rhombohedral aluminum carbide, biaxially strained by +3% in the (0001) plane by GGA-PBE -> atomic volume 12.3 Å3/atom; vs experiment: unstrained Al4C3 (R-3m): volume = 11.42 Å³/atom (diffraction)